perite PbBiO2Cl, single point on the r2SCAN geometry | an optimally tuned hybrid with spin-orbit coupling | calculated least direct gap: 3.18 eV; vs expt.: optical gap = 2.45 eV (at an unstated temperature, by diffuse reflectance, on a powder)
monoclinic Ag2MoI4O14 in C2/c | HSE06 | calculated least direct gap: 3.71 eV
tetragonal rutile tin(IV) oxide, single point on the r2SCAN geometry | LC-ωPBE | calculated least direct gap: 8.45 eV; vs expt.: band gap = 3.6 eV (n-type)
perovskite neodymium scandium oxide, single point on the r2SCAN geometry | HSE06 (remark: 4f levels left out) | calculated least direct gap: 6.15 eV; vs expt.: NdScO3 (Pnma): optical gap = 5.52 eV (extrapolated as a direct edge, at an unstated temperature, by spectroscopic ellipsometry, on a film)
monoclinic magnesium gallium sulfide in C2/c | r2SCANh | calculated least direct gap: 3.31 eV
diamond cubic elemental silicon | HSEsol | calculated least direct gap: 3.29 eV; vs expt.: smallest direct gap = 3.4 eV (diamond, approximate)
orthorhombic AgTe in Pnma, geometry optimized at the r²SCAN+rVV10 level | PBE0 | calculated least direct gap: 1.43 eV; vs expt.: band gap = 0.73 eV (orthorhombic)
Na2In2GeS6 in Cc, on the r2SCAN+rVV10 structure | G₀W₀@PBE | calculated least direct gap: 3.74 eV; vs expt.: band gap = 3.17 eV (powder, 298 K, UV-vis diffuse reflectance)
orthorhombic Th2Se5 in Pbcn | LAK | calculated least direct gap: 1.39 eV
Gd3Ga5O12 in Ia-3d | vdW-DF-cx | calculated least direct gap: 3.29 eV; vs expt.: band gap = 5.7 eV (garnet, 298 K)
Tl2Te in C2/c | RPBE (remark: it relaxed far from the starting structure) | calculated least direct gap: 0.93 eV
T′-neodymium copper oxide | HSE06+D3 (remark: 4f levels left out) | calculated least direct gap: 2.80 eV
tetragonal lead(II) titanate, single point on the r2SCAN geometry | DD-RSH-CAM with spin-orbit coupling | calculated least direct gap: 4.12 eV
Sr2ZnSn2OS6 in P-421m, on the r2SCAN structure | HSE06 with spin-orbit coupling | calculated least direct gap: 3.12 eV; vs expt.: band gap = 3.52 eV (tetragonal)
orthorhombic dicadmium stannate | HSE06+D3 | calculated least direct gap: 2.23 eV
monoclinic tantalum(V) chloride in C2/m | HSE06+D3 | calculated least direct gap: 3.98 eV